[DFT (PBEsol)] Ga3AlN4 (P3m1), -0.8% uniaxial strain along [0001]: theoretical energy band gap = 2.37 eV; vs experimental value: Al0.25Ga0.75N (alloy, amorphous): optical gap 4.1 eV (film, from transmission cutoff near 300 nm, UV-visible transmission)
[DFT (PBE)] Si2CGe (P-4m2), +2% biaxial strain in the (001) plane: unit-cell parameter a = 3.526 angstrom, c-axis lattice parameter = 5.067 angstrom, density = 3.711 g cm⁻³, average nearest-neighbour interatomic distance = 2.104 angstrom, shortest center-to-vertex distance in the Si coordination polyhedron = 2.026 angstrom, longest Si bond length in the first coordination shell = 2.026 angstrom
[r²SCAN+D3(BJ)] In4TeSe2S (P3m1, trigonal): volume per atom = 29.9 Å3/atom
[DFT (PBE)] Ti3ZrO8 (C222, orthorhombic), -2.4% uniaxial strain along [001], other dimensions held: theoretical energy band gap = 2.34 eV
[HSE06@PBE] CdZnSe2 (Cm), -2.4% biaxial strain in the (001) plane, other dimensions held: theoretical min. direct gap = 1.925 eV; vs experimental value: unstrained CdZnSe2 (alloy, F-43m): band gap 2.1 eV (experimental value quoted from Adachi's 2009 compilation)
[DFT (PBE)] Ba2VRuO6 (P4/mmm), +1.2% shear strain between [100] and [001]: D(E) averaged from about 0.2 eV below to about 0.2 eV above E_F = 0.340 states/eV per atom, maximum spin magnetic moment on a single atom = 0.750 μ_B, strain-induced change in total energy = 0.582 meV/atom, shear stress τ = 1.207 GPa
[DFT (PBE)] copper iron tin sulphide (Fmm2, orthorhombic), +1.5% biaxial strain in the (001) plane: maximum spin magnetic moment on a single atom = 3.122 μ_B, strain-induced change in total energy = 2.101 meV/atom, avg. in-plane stress (+ = tension) = 1.175 GPa
[GFN1-xTB (tight binding)] Ga6N5P (Cm, monoclinic): volume per atom = 14.6 Å3/atom
[MACE-MPA-0 (machine-learned potential)] Al3In2CuO8 (Cm, monoclinic), -1% biaxial strain in the (001) plane: strain-induced change in total energy = 1.614 meV/atom, avg. in-plane stress (+ = tension) = -2.278 GPa
[PET-OMAD-S+D3(BJ) (machine-learned potential)] Al4TeSeS2 (P3m1): volume per atom = 23.0 Å3/atom
[DFT (PBEsol)] LiNbO2 (P63/mmc), -2.4% uniaxial strain along [0001]: electron effective mass m* = 1.52 m_e
[DFT (PBEsol)] triiron silicide (Pm-3m, cubic), on the lattice of Fe3Ge (remark: without LO-TO splitting): highest Γ-point phonon frequency = 318 1/cm